First-principles data

PBEsol run on KBaAgHfS₄ in P4̄2c finished: average electron effective mass = 0.90 mₑ
PET-OMAD-S (machine-learned potential) run on Zr₅In₃ in Cmmm finished: polycrystalline shear modulus in the Voigt-Reuss-Hill approximation = 42.58 GPa, Young's modulus E in the Hill approximation = 111.1 GPa, Poisson's ratio (Voigt–Reuss–Hill average) = 0.304, polycrystalline longitudinal sound velocity = 4.421 km s⁻¹, vt (polycrystal) = 2.344 km s⁻¹, elastic Debye temperature θD = 280.7 K
HSE06 run on Sc₄Bi₃S in Cmmm finished: density of electronic states g(E) within roughly 0.2 eV on either side of the Fermi level = 0.311 states/eV per atom
PET-MAD-S 1.6 (machine-learned potential) run on Sn2LaPt in Cmcm (remark: without LO-TO splitting) finished: maximum zone-center phonon frequency (no LO-TO splitting) = 156 cm⁻¹
r²SCAN run on ordered Ba₀.₂₅Ca₀.₇₅MgSbH in I4mm finished: average electron effective mass = 0.35 mₑ
LDA run on NbO in Pm-3m, +1.5% uniaxial strain along [111] finished: density of electronic states g(E) within roughly 0.2 eV on either side of the Fermi level = 0.382 states/eV per atom, strain energy per atom = 2.636 meV/atom, uniaxial stress (+ tensile, − compressive) = 4.622 GPa
HSE06 run on Pt₇Al in Fm3̄m, under 6 GPa finished: computed band gap = 0.0 eV
SevenNet-0 (machine-learned potential) run on Pt₄Co₄Al in I4/mmm finished: lowest optical phonon frequency at Γ (imaginary shown as negative) = 59.87 cm⁻¹
MS2 run on TaW2S6 in Cm (remark: doubtful: the average over energy may be far from the value at the Fermi level itself, and can even change the other way) finished: density of electronic states g(E) within roughly 0.2 eV on either side of the Fermi level = 0.301 states/eV per atom
sX-LDA run on C₇H₆N₂ in P2₁, under 1.5 GPa finished: computed band gap = 3.8 eV
HSE06 run on ordered In₀.₅Al₀.₅Sb₀.₂₅As₀.₇₅ in P3m1 finished: computed band gap = 0.8 eV
BEEF-vdW run on Ba₄Pd₄Li₃AuZn₄ in R3m finished: V/N = 26 Å³/atom
LDA run on CsBiSSe in R3m, -0.8% biaxial strain in the (0001) plane finished: V/N = 30 Å³/atom
HSE06 run on BeAg₂SnTe₃S in P1 finished: strong optical absorption onset E_onset at 10 μm⁻¹ = 2.069 eV, reflectivity at 589 nm = 33.71 %, real part of the complex refractive index at 589 nm = 3.673, extinction coefficient k at 589 nm = 0.572, real part of the complex refractive index at 193 nm = 2.075, extinction coefficient k at 193 nm = 2.002
WC run on PbSn₅S₆ in C2/m finished: E_f = -0.6 eV/atom
HSE06 run on ScMnGe in I4/mmm finished: V/N = 19 Å³/atom
PBEsol+SOC run on LiY₂RuO₆ in C2/m, under 20 GPa finished: max. atomic spin moment ms = 1.836 Bohr magnetons, largest magnitude of the atomic orbital moment μL = 0.026 Bohr magnetons
BLYP run on Hf₂VSi₂ in P4/mbm finished: V/N = 17 Å³/atom
LDA run on anatase (titania), (001) plane strained biaxially by -3% finished: computed band gap = 2.4 eV [measured: unstrained TiO2 (I41/amd): band gap = 3.4 eV]
r²SCAN run on VSi₄ in Im3̄m finished: density of electronic states g(E) within roughly 0.2 eV on either side of the Fermi level = 0.478 states/eV per atom, polycrystalline shear modulus in the Voigt-Reuss-Hill approximation = 80.70 GPa, Young's modulus E in the Hill approximation = 200.9 GPa, elastic stiffness constant C11 = 181.1 GPa, elastic stiffness constant C12 = 106.1 GPa, elastic stiffness constant C44 = 133.9 GPa
PET-OMat-S (machine-learned potential) run on AlGaTe2 in P4/nmm finished: V/N = 26 Å³/atom
r²SCAN run on MnNiSn in F4̄3m finished: V/N = 17 Å³/atom
HSE12s run on SrAu₂GeS₂Se₂ in P2₁2₁2, P21212-ordered, unlike-pair fraction 46% (remark: doubtful: the cells may differ in a second way, such as a distortion that only some of them made, so their differences needn't come from the stated change) finished: computed band gap = 2.5 eV
PBEsol run on Sc₅Co₄In in P4/mmm (remark: without LO-TO splitting) finished: maximum zone-center phonon frequency (no LO-TO splitting) = 309 cm⁻¹
LDA run on CaFe3O4 in Pm-3m, spins parallel finished: magnetization M = 1.5 μB per atom
PBEsol run on La2Li2HfZrPt4 in C222 finished: lowest optical phonon frequency at Γ (imaginary shown as negative) = 31.32 cm⁻¹
PET-OMat-S (machine-learned potential) run on Pt3Cu4 in R3m, +2% biaxial strain in the (0001) plane, other dimensions held finished: strain energy per atom = 14.06 meV/atom, avg. in-plane stress (+ = tension) = 7.803 GPa
HSE06 run on rock-salt cadmium telluride, (111) plane strained biaxially by +0.75% finished: density of electronic states g(E) within roughly 0.2 eV on either side of the Fermi level = 0.319 states/eV per atom, mean Fermi velocity ⟨vF⟩ = 5.164 10⁵ m/s, strain energy per atom = -0.049 meV/atom, avg. in-plane stress (+ = tension) = 0.574 GPa
PBEsol run on La2BiAs in P4/mmm, at 0.5 GPa finished: density of electronic states g(E) within roughly 0.2 eV on either side of the Fermi level = 0.119 states/eV per atom
GAM run on TaNb₂W₄Mo in R3̄m finished: E_f = 0.0 eV/atom
r²SCAN+D3(BJ) run on C₁₀H₁₂N₂O₈Se₂ in P1̄, using the C₁₀H₁₂N₂O₈S₂ cell parameters (remark: doubtful) finished: average electron effective mass = 3.24 mₑ
Stillinger-Weber (force field) run on ordered Cd₀.₂₅Hg₀.₇₅Te in Pmn2₁, (001) plane strained biaxially by -0.75% finished: V/N = 33 Å³/atom